Calculated properties

Task: estimate the DFT-r2SCAN result for PdIrCoRuSi$_{8}$ (Pmm2, No. 25) (remark: doubtful: it includes the strain energy of another functional's geometry).
Answer: E$_{form}$ -0.37 eV atom⁻¹

Q: What does DFT-PBEsol give for ZnPbH$_{4}$ (P4/mmm, No. 123) (remark: doubtful: it relaxed to a cell whose proportions differ from the given one's by over 8%)?
A: The E$_{form}$ is 0.40 eV atom⁻¹.

Task: estimate the DFT-r2SCAN result for PbSi$_{5}$C$_{3}$Ge$_{3}$ (Pm, No. 6) (remark: doubtful: it includes the strain energy of another functional's geometry).
Answer: E$_{form}$ 0.24 eV atom⁻¹

Q: What does DFT (LDA) give for MoGeO$_{4}$ (Cmmm, No. 65)?
A: The E$_{form}$ is -2.14 eV atom⁻¹.

Q: What does rVV10 give for NbOBr3 (C2/m)?
A: The E$_{form}$ is -1.67 eV atom⁻¹.
When NbOBr3 (phase not stated) is measured, the formation enthalpy is -747 kJ/mol (298 K).

Q: What does DFT-PBEsol give for Al$_{2}$RuNb (I$\bar{4}$m2, No. 119)?
A: The E$_{form}$ is -0.35 eV atom⁻¹.

Task: estimate the DFT-r2SCAN result for GePbCSn (P3m1, No. 156).
Answer: E$_{form}$ 0.69 eV atom⁻¹

Q: What does vdW-DF-cx give for GaIn$_{2}$AlO$_{6}$ (R3, No. 146) (remark: doubtful: it includes the strain energy of another functional's geometry)?
A: The E$_{form}$ is -2.12 eV atom⁻¹.

Q: What does DFT-PBE give for Pt$_{2}$LaGeSi (Pmm2, No. 25)?
A: The E$_{form}$ is -1.01 eV atom⁻¹.

Task: estimate the DFT (LDA) result for 4H-zinc monosulfide (P6$_{3}$mc, No. 186).
Answer: E$_{form}$ -0.82 eV atom⁻¹
In experiments on ZnS (phase not stated), the formation enthalpy is -205.98 kJ/mol (298.15 K).

Q: What does DFT-PBEsol give for Ga$_{6}$SbAs$_{5}$ (P3m1, No. 156)?
A: The E$_{form}$ is -0.25 eV atom⁻¹.

Q: What does rVV10 give for MoReO$_{6}$ (P2$_{1}$/m, No. 11)?
A: The E$_{form}$ is -1.87 eV atom⁻¹.

Q: What does BLYP give for thorium titanate (ThTi$_{2}$O$_{6}$) (C2/c, No. 15) (remark: doubtful: it includes the strain energy of another functional's geometry)?
A: The E$_{form}$ is -3.50 eV atom⁻¹.
In experiments on ThTi2O6 (monoclinic (thorutite), C2/m), the formation enthalpy is -3095 kJ/mol (298 K).

Q: What does DFT-PBE give for InNiPt$_{2}$ (C2/m, No. 12) (remark: doubtful: it includes the strain energy of another functional's geometry)?
A: The E$_{form}$ is -0.16 eV atom⁻¹.

Q: What does revTPSS give for PdN6H12O4 (C2/m) (remark: doubtful: it includes the strain energy of another functional's geometry)?
A: The E$_{form}$ is -0.19 eV atom⁻¹.

Task: estimate the DFT-PBE result for rutile titanium(IV) oxide (P4$_{2}$/mnm, No. 136).
Answer: E$_{form}$ -3.02 eV atom⁻¹
Experimentally, it has a formation enthalpy of -943.9 kJ/mol (298 K, CODATA review of thermochemical data).

Task: estimate the DFT-PBE result for ReSr$_{3}$H$_{7}$ (P6$_{3}$/mmc, No. 194).
Answer: E$_{form}$ -0.42 eV atom⁻¹

Q: What does DFT-PBEsol give for CdMgSe2 (P3m1)?
A: The E$_{form}$ is -0.89 eV atom⁻¹.

Task: estimate the DFT-PBEsol result for FeNi$_{3}$ (I4/mmm, No. 139).
Answer: E$_{form}$ -0.06 eV atom⁻¹

Q: What does revTPSS give for HfZrAu2Al2 (P-62m) (remark: doubtful: it includes the strain energy of another functional's geometry)?
A: The E$_{form}$ is -0.60 eV atom⁻¹.

Q: What does DFT-PBEsol give for PbGeSiN$_{4}$ (I2$_{1}$2$_{1}$2$_{1}$, No. 24) (remark: doubtful)?
A: The E$_{form}$ is -0.08 eV atom⁻¹.

Q: What does PET-OMat-S (machine-learned potential) give for Pb$_{3}$S$_{2}$Se (P$\bar{3}$m1, No. 164)?
A: The E$_{form}$ is -0.56 eV atom⁻¹.

Task: estimate the MACE-MPA-0 (machine-learned potential) result for GeSi$_{2}$O$_{6}$ (C2/c, No. 15).
Answer: E$_{form}$ -2.50 eV atom⁻¹

Q: What does DFT-r2SCAN give for TaSi$_{3}$C$_{4}$ (P3m1, No. 156) (remark: doubtful: it includes the strain energy of another functional's geometry)?
A: The E$_{form}$ is -0.14 eV atom⁻¹.

Q: What does DFT-PBE give for Al$_{3}$NiCo$_{2}$ (P$\bar{3}$m1, No. 164)?
A: The E$_{form}$ is -0.60 eV atom⁻¹.

Task: estimate the SevenNet-l3i5 (machine-learned potential) result for Hf3ZrN2 (Cc).
Answer: E$_{form}$ -1.27 eV atom⁻¹

Q: What does PET-OMat-S (machine-learned potential) give for LiSbSe2 (Cmme)?
A: The E$_{form}$ is -0.62 eV atom⁻¹.

Task: estimate the PBE+D3(BJ) result for WSTe (P63mc).
Answer: E$_{form}$ -0.46 eV atom⁻¹

Q: What does PET-OMAD-S (machine-learned potential) give for InAg$_{6}$Si (P4/mmm, No. 123)?
A: The E$_{form}$ is 0.04 eV atom⁻¹.

Task: estimate the PET-MAD-S 1.6 (machine-learned potential) result for VWSi4 (C2/m).
Answer: E$_{form}$ -0.37 eV atom⁻¹

Q: What does rVV10 give for germanous oxide (GeO) (Cmce, No. 64)?
A: The E$_{form}$ is -1.17 eV atom⁻¹.
Experimentally, GeO (phase not stated) has a formation enthalpy of -261.9 kJ/mol (298 K).

Task: estimate the DFT-PBEsol result for Fe$_{4}$BaKAs$_{4}$ (C2/m, No. 12).
Answer: E$_{form}$ -0.44 eV atom⁻¹